Computed values

| formula | symmetry | system | measured | theory | remark | result |
|---|---|---|---|---|---|---|
| FeIrMnGa | F-43m | - | - | TM | - | N(E) within ~0.2 eV of EF 0.671 states/eV per atom; mean carrier speed at the Fermi energy 3.415 10⁵ m/s; degree of spin polarisation around EF -49.15 %; largest atomic spin magnetic moment 3.017 Bohr magnetons |
| tetragonal GaCu8 | I4/mmm, No. 139 | ε_[001] = +2%, uniaxial | - | OFR2 | - | N(E) within ~0.2 eV of EF 0.321 states/eV per atom |
| ScPt2Al | Fm-3m | - | - | HSE12s | - | N(E) within ~0.2 eV of EF 0.335 states/eV per atom; mean carrier speed at the Fermi energy 9.345 10⁵ m/s |
| tetragonal Al7MgSr2 | P-4m2, No. 115 | - | - | DFT-LDA | - | N(E) within ~0.2 eV of EF 0.234 states/eV per atom |
| rhombohedral ordered AlAs0.4Sb0.6 | R-3m, No. 166 | under uniaxial strain of +2% in the [0001] direction, other dimensions fixed | - | DFT (PBEsol) | - | N(E) within ~0.2 eV of EF 0.387 states/eV per atom; strain energy per atom 2.969 meV/atom; uniaxial stress σ (positive in tension) 2.246 GPa |
| U2Pd2Sn | P4/mbm | - | ordered moment 2 μB (for U, give or take 0.1, at 10 K, by neutron diffraction) | r2SCAN meta-GGA | doubtful: the cell isn't fully relaxed | N(E) within ~0.2 eV of EF 1.178 states/eV per atom; degree of spin polarisation around EF 49.32 %; largest atomic spin magnetic moment 2.504 Bohr magnetons |
| hexagonal Pt2Mo | P6/mmm, No. 191 | - | - | DFT (PBEsol) | - | N(E) within ~0.2 eV of EF 0.721 states/eV per atom; mean carrier speed at the Fermi energy 5.281 10⁵ m/s |
| cubic CdPdZrMg | F-43m, No. 216 | - | - | r2SCAN meta-GGA | - | N(E) within ~0.2 eV of EF 0.488 states/eV per atom; mean carrier speed at the Fermi energy 4.435 10⁵ m/s; GH 35.08 GPa; Hill Young's modulus EH 94.78 GPa; elastic stiffness c11 130.8 GPa; elastic stiffness c12 93.67 GPa |
| tetragonal In5Ru4Fe | P4/mmm, No. 123 | - | - | HSE06 hybrid DFT | - | N(E) within ~0.2 eV of EF 0.312 states/eV per atom; degree of spin polarisation around EF -5.81 %; largest atomic spin magnetic moment 3.000 Bohr magnetons |
| HfFeNi6 | P4/mmm | - | - | AM05 | - | N(E) within ~0.2 eV of EF 0.551 states/eV per atom; degree of spin polarisation around EF -31.18 %; largest atomic spin magnetic moment 2.974 Bohr magnetons |
| hexagonal PtCo6Rh | P-6m2, No. 187 | - | - | LAK | - | N(E) within ~0.2 eV of EF 0.693 states/eV per atom; degree of spin polarisation around EF -63.61 %; largest atomic spin magnetic moment 2.034 Bohr magnetons |
| Ru3PtNiAl5 | P4mm | - | - | HSEsol+SOC | - | N(E) within ~0.2 eV of EF 0.232 states/eV per atom |
| AgCu6 | R-3m | - | - | DFT-LDA | - | N(E) within ~0.2 eV of EF 0.291 states/eV per atom |
| tetragonal Ti2Co4GeAl | P4/mmm, No. 123 | - | - | DFT (PBEsol) | - | N(E) within ~0.2 eV of EF 0.683 states/eV per atom; degree of spin polarisation around EF 21.67 %; largest atomic spin magnetic moment 0.547 Bohr magnetons |
| Pt2Ni3B2 | C2/m | at 1.5 GPa | - | r²SCAN+rVV10 | - | N(E) within ~0.2 eV of EF 0.452 states/eV per atom |
| tetragonal ZnIr4Ca2Ge3 | P-4m2, No. 115 | - | - | optB88-vdW | - | N(E) within ~0.2 eV of EF 0.353 states/eV per atom |
| HfFeH | Pmma | - | - | HSE06 hybrid DFT | - | N(E) within ~0.2 eV of EF 0.178 states/eV per atom; degree of spin polarisation around EF 67.07 %; largest atomic spin magnetic moment 1.646 Bohr magnetons |
| rhombohedral GaAuSeTe | R3m, No. 160 | - | - | optB88-vdW | - | N(E) within ~0.2 eV of EF 0.647 states/eV per atom |
| Rh2CoPtAl4 | R-3m | -1% biaxial strain in the (0001) plane | - | DFT-LDA | - | N(E) within ~0.2 eV of EF 0.622 states/eV per atom; degree of spin polarisation around EF 8.04 %; largest atomic spin magnetic moment 0.385 Bohr magnetons |
| TiNb4C4 | I4/m | +2% uniaxial strain along [110], other dimensions held | - | vdW-DF-C09 | - | N(E) within ~0.2 eV of EF 0.488 states/eV per atom |
| tetragonal GaSnMo6 | P4/mmm, No. 123 | - | - | DFT-LDA | - | N(E) within ~0.2 eV of EF 0.963 states/eV per atom |
| rhombohedral NbW | R-3m, No. 166 | - | - | WC | - | N(E) within ~0.2 eV of EF 1.179 states/eV per atom; mean carrier speed at the Fermi energy 4.884 10⁵ m/s |
| rhombohedral ZnSn2Pb2S5 | R3m, No. 160 | - | - | DFT (PBEsol) | - | N(E) within ~0.2 eV of EF 0.039 states/eV per atom |
| tetragonal Pd4Au4Ge | I4/mmm, No. 139 | - | - | r2SCAN meta-GGA | - | N(E) within ~0.2 eV of EF 0.369 states/eV per atom; GH 30.25 GPa; Hill Young's modulus EH 85.05 GPa; elastic stiffness c11 254.4 GPa; elastic stiffness c12 104.7 GPa; elastic stiffness c13 125.7 GPa |